MgRuSnTi [F-43m]
functional: r²SCAN
volume per atom: 16.5 A^3/atom

Si2Tc2Zn [I4/mmm]
functional: PBEsol
volume per atom: 13.1 A^3/atom

cesium hexachloroplumbate(IV) [Fm-3m]
functional: r²SCAN+rVV10
volume per atom: 30.8 A^3/atom
expt.: volume = 31.38 Å³/atom (diffraction)

Ba3PbS4 [I4/mmm]
functional: r²SCAN
volume per atom: 31.5 A^3/atom

Be3GeNi4 [P4/mmm]
functional: PBEsol
volume per atom: 9.6 A^3/atom

Li3AlF6 [C2/m]
functional: r²SCAN
volume per atom: 9.5 A^3/atom

thorium nitride iodide [R-3m]
functional: r²SCAN+rVV10
volume per atom: 26.3 A^3/atom

CuHfS3Tl [Cmcm]
functional: r²SCAN+rVV10
volume per atom: 20.9 A^3/atom

CsSbSe2 [P21/c]
functional: r²SCAN+rVV10
volume per atom: 35.2 A^3/atom
expt.: volume = 35.65 Å³/atom (diffraction)

Li2CaTe2 [P-3m1]
functional: r²SCAN
volume per atom: 26.7 A^3/atom

vaterite-type BHoO3 [C2/c]
functional: r²SCAN
volume per atom: 10.7 A^3/atom

Ba2O6PbTl [R-3]
functional: r²SCAN
volume per atom: 15.8 A^3/atom

Zn8BN [P3m1]
functional: r²SCAN
volume per atom: 14.0 A^3/atom

AuLu2 [Pnma]
functional: r²SCAN
volume per atom: 24.2 A^3/atom

sinoite (disilicon dinitride oxide)
functional: r²SCAN
volume per atom: 11.8 A^3/atom
expt.: volume = 11.81 Å³/atom (diffraction)

Be3Pd [Pm-3m]
functional: r²SCAN
volume per atom: 9.9 A^3/atom

Br2IPbRb [P4/mbm]
functional: r²SCAN+rVV10
volume per atom: 40.3 A^3/atom

LaAgNb4O12 [P2]
functional: r²SCAN
volume per atom: 13.5 A^3/atom

polonium dibromide [P21/c]
functional: r²SCAN+rVV10
volume per atom: 34.0 A^3/atom

K2SnCl6 [P21/c]
functional: r²SCAN+rVV10
volume per atom: 27.1 A^3/atom
expt.: K2SnCl6 (P4/mnc): volume = 27.61 Å³/atom (diffraction)

PRh6Si3Y [P-6m2]
functional: r²SCAN
volume per atom: 14.3 A^3/atom

KTe3YZn [Cmcm]
functional: r²SCAN+rVV10
volume per atom: 32.4 A^3/atom

LiNaS [P4/nmm]
functional: vdW-DF3-opt2
volume per atom: 17.2 A^3/atom

CaGe3Li3Mg2 [P-4m2]
functional: r²SCAN
volume per atom: 18.9 A^3/atom